With r2SCAN, we obtain for Ti3P2H2 (R-3m) a calculated Eg of 0.00 eV.

Calculations on BaAg2CuTe3 (C2/m) with r2SCAN yield a calculated Eg of 0.00 eV.

Calculations on La5ThIn2 (P4/mmm) with r2SCAN+rVV10 yield a calculated Eg of 0.00 eV.

Calculations on Rb3LuP2 (Ibam) with r2SCAN+rVV10 yield a calculated Eg of 1.11 eV.

Calculations on 1T-SnSe2 with DD-r2SCANH with spin-orbit coupling yield a calculated Eg of 1.18 eV. In experiments on it, the band gap is 1.21 eV (1T layered hexagonal (trigonal), 77.6 K, scanning tunneling spectroscopy).

Calculations on Si2IBr (P3m1) with HSE06 yield a calculated Eg of 1.49 eV.

Calculations on TiSnO3 (R3m) with HSE06 yield a calculated Eg of 2.62 eV. As measured, TiSnO3 (R-3) has a band gap of 1.82 eV (powder, diffuse reflectance).

Calculations on TlZn(CN)3 (R-3c) with HSE06 yield a calculated Eg of 4.81 eV.

With r2SCAN, we obtain for Th4Si3Te2 (R-3m) a calculated Eg of 0.00 eV.

Calculations on Na3H3Se2S (P3m1) with r2SCAN yield a calculated Eg of 3.30 eV.

With r2SCAN, we obtain for Li3Ga4 (R3m) a calculated Eg of 0.00 eV.

Calculations on BaGe3Se6 (P1) with HSE06 yield a calculated Eg of 1.91 eV.

Calculations on NaSb(BO3)2 (R-3) with HSE06 yield a calculated Eg of 5.66 eV.

Calculations on In2Te3 (Pmmn) with HSE06 yield a calculated Eg of 0.76 eV. When In2Te3 (F-43m) is measured, the band gap is 1.0 eV (298 K).

With HSE06, we obtain for Pb2P2S6 (P21/c) a calculated Eg of 2.94 eV. As measured, Pb2P2S6 (P21/c) has a band gap of 2.6 eV.

Calculations on RhO(OH) (Pmn21) with DD-r2SCANH with spin-orbit coupling yield a calculated Eg of 2.40 eV.

With G0W0 with spin-orbit coupling, we obtain for MgCdS2 (Pna21) a calculated Eg of 3.89 eV.

Calculations on Ra2HgWO6 (Fm-3m) with HSE06 yield a calculated Eg of 3.66 eV.

With PBEsol, we obtain for SrNiZnSi2 (I-4m2) a calculated Eg of 0.00 eV.

With r2SCAN, we obtain for SrPr2Sc2O7 (I4/mmm) (remark: 4f levels left out) a calculated Eg of 4.15 eV.

Calculations on wurtz-kesterite Cu2ZnSnS4 with HSE06 yield a calculated Eg of 1.34 eV.

Calculations on PtCuAl2 (Fm-3m) with r2SCAN yield a calculated Eg of 0.00 eV.

With HSE06, we obtain for Li8N2Te (I41md) a calculated Eg of 3.41 eV.

Calculations on YTaB4 (Cmmm) with r2SCAN yield a calculated Eg of 0.00 eV.